Calculated properties

Experimentally, NbN (Fm-3m) has a shear modulus of 165 GPa (Voigt average of elastic constants measured by neutron scattering) and a Young's modulus of 360 GPa (cubic, 298 K). When NbN (Fm-3m, No. 225) is calculated with r2SCAN, the elastic shear modulus is 131 GPa and the E is 347 GPa.